DFT results

The (010) surface of TaNbAl6 [C2/m] (3.8 Å film) was studied in SevenNet-0 (machine-learned potential), where its surface energy per unit area equals 1.8 J/m^2.

The (100) surface of Ga3NAs2 [I-4m2] (7.6 Å film) was studied in RPBE, where its vacuum work function equals 4.4 eV.

rhombohedral Sn2GeSi(11-20) [R3m] (4.2 Å film, hydrogen-capped) was studied in PBEsol, where its ionization energy equals 5.0 eV.

Within PBE, the (010) surface of CdBiO2Br [P21/m] (8.4 Å film) is found to have an ionization energy of 6.3 eV.

Within r2SCAN+rVV10, a 2D sheet of trigonal H2FeO2 [P-3m1] (3 layers) is found to have a distance between the outermost atomic planes of 12.93 Å and an average interlayer spacing of 4.473 Å.

Within CHGNet 0.3.0 (machine-learned potential), the (001) surface of CrB [Cmcm] (10.1 Å film) is found to have a surface energy per unit area of 2.2 J/m^2.

monoclinic CdCaBr4 [P2/m] was studied in r2SCAN+D3(BJ)-ATM, where its cell volume per atom equals 31 Å³/atom.

IrCuAl4 [I422] was studied in PET-MAD-S 1.6 (machine-learned potential), where its K_0 equals 124 GPa.

The neutral point defect V_{Ga} (site 4 of 4) in monoclinic AlGa2N3 [Cm] (24-atom cell) was studied in PBEsol, where its average outward movement of the atoms coordinating the defect site equals 0.172 Å and its max. displacement of host atoms equals 0.180 Å.

Within PBEsol, the (10-10) surface of delta′-NbN [P63/mmc] (10.3 Å film) is found to have a DOS within ~0.2 eV of E_F of 0.525 states/eV per atom.

A (001) film of KI (about 10 Å thick, with Na for the outermost K) was studied in PBEsol, where its ionization energy equals 6.1 eV.

As measured, GaAlO3 (alloy, R-3c) has a band gap of 6.45 eV (film, XPS energy-loss onset). GaAlO3 [R3c] was studied in GW (G0W0 from PBE), where its theoretical E_gap equals 6.2 eV.